Task: estimate the r²SCAN result for hexagonal sodium bismuthide [P6_3/mmc, hexagonal].
Answer: formation energy per atom -0.51 eV per atom
In experiments on Na3Bi (P63/mmc), the formation enthalpy is -180 kJ/mol, or -0.46 eV/atom (powder, experimental enthalpy quoted from thermochemical tables).

Task: estimate the r²SCAN result for RbW3O8 [P-3m1, trigonal].
Answer: formation energy per atom -2.15 eV per atom

Task: estimate the r²SCAN result for MnCrO4 [P21/c].
Answer: formation energy per atom -2.08 eV per atom

Q: What does GGA-PBE give for VNiGe [Pnma, orthorhombic]?
A: The formation energy per atom is -0.34 eV per atom.

Q: What does HSE give for Pb2TiSnO6 [P4mm, tetragonal]?
A: The formation energy per atom is -1.86 eV per atom.

Task: estimate the HSE result for BaSrHg2O4 [R-3m, rhombohedral].
Answer: formation energy per atom -1.68 eV per atom

Task: estimate the r²SCAN result for NaCa4(BO3)3 [Ama2, orthorhombic].
Answer: formation energy per atom -3.01 eV per atom

Q: What does r²SCAN give for Cs5MnO4 [P-1]?
A: The formation energy per atom is -1.44 eV per atom.

Q: What does r2SCAN+rVV10 give for RbKNaSb [F-43m, cubic]?
A: The formation energy per atom is -0.56 eV per atom.

Q: What does r²SCAN give for Li2Mn4Au3 [C2]?
A: The formation energy per atom is -0.35 eV per atom.

Task: estimate the r2SCANh result for Cs2PbPdCl6 [Fm-3m, cubic].
Answer: formation energy per atom -1.57 eV per atom

Task: estimate the r²SCAN result for Cs2CdMnF6 [Fm-3m, cubic].
Answer: formation energy per atom -2.86 eV per atom

Task: estimate the r2SCAN+rVV10 result for Rb2PdH6 [Fm-3m, cubic].
Answer: formation energy per atom -0.29 eV per atom

Q: What does r2SCAN+U give for Na4FeO4 [C2/c]?
A: The formation energy per atom is -1.57 eV per atom.

Q: What does r2SCAN+rVV10 give for Cs2KZn3As3 [P6_3/mcm, hexagonal]?
A: The formation energy per atom is -0.56 eV per atom.

Q: What does r²SCAN give for InN (indium nitride)?
A: The formation energy per atom is -0.08 eV per atom.
Experiment gives it a formation enthalpy of -17.6 kJ/mol (wurtzite, 298 K).

Q: What does r²SCAN give for BaNbF7 [R3]?
A: The formation energy per atom is -3.74 eV per atom.

Task: estimate the r²SCAN result for Rb2SiF6 (rubidium hexafluorosilicate) [P6_3mc, hexagonal].
Answer: formation energy per atom -3.42 eV per atom
Experiment gives Rb2SiF6 (Fm-3m) a formation enthalpy of -2838 kJ/mol (single crystal, 298 K).

Task: estimate the r²SCAN result for cubic elpasolite CLLB.
Answer: formation energy per atom -2.11 eV per atom

Q: What does r²SCAN give for BaNb2O6 (barium metaniobate) [P6_3/mcm, hexagonal]?
A: The formation energy per atom is -3.12 eV per atom.

Task: estimate the r2SCAN+rVV10 result for K2TeSe3 [Cc, monoclinic].
Answer: formation energy per atom -0.83 eV per atom

Q: What does r²SCAN give for InBr2 [I-4]?
A: The formation energy per atom is -0.89 eV per atom.

Q: What does r²SCAN give for Cu3Mg2GaO8 [R-3m]?
A: The formation energy per atom is -1.55 eV per atom.

Task: estimate the HSEsol result for MgZnTe2 [Pmc2_1, orthorhombic].
Answer: formation energy per atom -0.78 eV per atom